Simulation summary

Formula & Space group & System & Theory & Result & experiment \\
\hline
GaBP$_{2}$ & P3m1 & - & DFT (PBEsol) & ρ 3.803 g/cm^3; nearest-neighbor distance averaged over all atoms 2.074 Å; lattice constant a 3.487 Å; c-axis lattice parameter 5.907 Å; ⟨d$_{NN}$⟩ (B site, 4-fold coordination) 2.070 Å & - \\
B$_{2}$NP & I-42d & +0.5% biaxial strain in the (110) plane & GFN1-xTB (tight binding) & V/N 8.7 Å³/atom & - \\
silver (Ag) & - & - & DFT (PBE) & V/N 17.9 Å³/atom & volume = 17.06 Å³/atom (diffraction) \\
Sr$_{4}$SeO$_{3}$ & Pm-3m & - & DFT (PBEsol) & reciprocal of the direction-averaged inverse hole effective mass 0.634 m_e; Hill-averaged shear modulus G$_{H}$ 45.82 GPa; VRH Young's modulus 112.3 GPa; maximum phonon frequency at Γ (simulation cell) 288.7 cm^-1; Poisson's ratio from the Hill-averaged bulk and shear moduli 0.226; longitudinal sound speed in the polycrystalline material 5.222 km/s & - \\